Computed values

When Ta2Si4C3Ge3 in P3m1, trigonal is calculated with DFT (LDA), the theoretical band gap is 0.00 eV.
When Cu2Si in P63/mmc (at 6 GPa) is calculated with DFT-PBEsol, the theoretical band gap is 0.00 eV.
We ran HSE06@PBE on ordered Ga0.5Al0.5N in R3m, rhombohedral (+3% biaxial strain in the (11-20) plane, other dimensions held) and found that its theoretical band gap is 3.38 eV.
We ran LAK on AlGa2InO6 in R3, rhombohedral and found that its theoretical band gap is 3.37 eV.
We ran PW91 on Li3Bi in P63/mmc (-2.4% uniaxial strain along [0001]) and found that its theoretical band gap is 0.47 eV. Measurements on unstrained Li3Bi (Fm-3m) find a band gap of 0.7 eV (thermal gap).
When ZnSnO3 (zinc metastannate) in C2/m, monoclinic is calculated with PBE+D3, the theoretical band gap is 0.84 eV. As measured, ZnSnO3 (R-3) has a band gap of 3.7 eV (powder, optical absorption).
We ran GW (G₀W₀@PBE) on WMoS4 in P-6m2 and found that its theoretical band gap is 1.27 eV. Experiment gives WMoS4 (alloy, P63/mmc) a band gap of 1.4 eV (photoluminescence at ambient conditions).
We ran DFT-PBEsol on LaCsCl4 in R-3m, rhombohedral (at 1.5 GPa) and found that its theoretical band gap is 4.39 eV.
When ordered In0.5Ga0.5N in P3m1, trigonal (on the lattice of InAlN2) is calculated with GW (G₀W₀@PBE), the theoretical band gap is 1.05 eV. In the lab, In0.5Ga0.5N (alloy, wurtzite, P63mc) shows a band gap of 1.75 eV (film, 295 K, optical absorption).
We ran DFT-PBEsol on MnCa6N5 in P63/mcm, hexagonal (spins ferromagnetic) and found that its theoretical band gap is 0.74 eV.
When AlTlH4 in C2/c, monoclinic is calculated with r²SCAN0, the theoretical band gap is 2.75 eV.
We ran HSE06@PBE on SiCl3 in C2/m and found that its theoretical band gap is 6.11 eV.
We ran WC on ScNbO4 (scandium niobate) in P-4m2, tetragonal and found that its theoretical band gap is 1.85 eV. When ScNbO4 (monoclinic wolframite-type, P2/c) is measured, the band gap is 4.8 eV (powder, UV-vis diffuse reflectance).
We ran DFT-PBEsol on GaAs (gallium arsenide) (remark: doubtful: the gap is so narrow that the bands may be crossed or inverted) and found that its theoretical band gap is 0.08 eV. When it is measured, the band gap is 1.4 eV (300 K).
We ran HSE06@PBE on La2LuAlO6 in C2/m (+1.6% uniaxial strain along [001], other dimensions held) and found that its theoretical band gap is 5.84 eV.
When CrMo2Hf in P2/m, monoclinic (+2.25% shear strain between [010] and [100]) is calculated with DFT-PBEsol, the theoretical band gap is 0.00 eV.